Crystal; Symmetry; System; Functional; Remark; Result; measured
Au3Te4V; #215; same cell size and shape as Ag3VTe4; r²SCAN; without LO-TO splitting; highest zone-center phonon frequency 246 cm-1; -
sodium thioantimonate; #215; -; HSE; -; mean electron effective mass 0.41 m_e; -
MgZn2S2Te; Imm2; -; PET-OMAD-S (machine-learned potential); -; formation energy -0.80 eV/atom; -
Au2Mo3V3; #155; -; optB88-vdW; -; net magnetic moment 0.19 μB/atom; -
cubic barium zirconate; #221; under uniaxial strain of +1% in the [001] direction; rigid-ion Morse (force field); -; volume 14.9 Å³/atom; unstrained BaZrO3 (Pm-3m): volume 14.73 Å³/atom (diffraction)
gamma-TiAl; P4/mmm; -; r²SCAN; without LO-TO splitting; highest zone-center phonon frequency 331 cm-1; -
Mg3O4Zn; #215; -; rigid-ion Morse (force field); -; volume 12.0 Å³/atom; -
Hg6S5Se; C2/m; -; GGA-PBEsol; without LO-TO splitting; highest zone-center phonon frequency 230 cm-1; -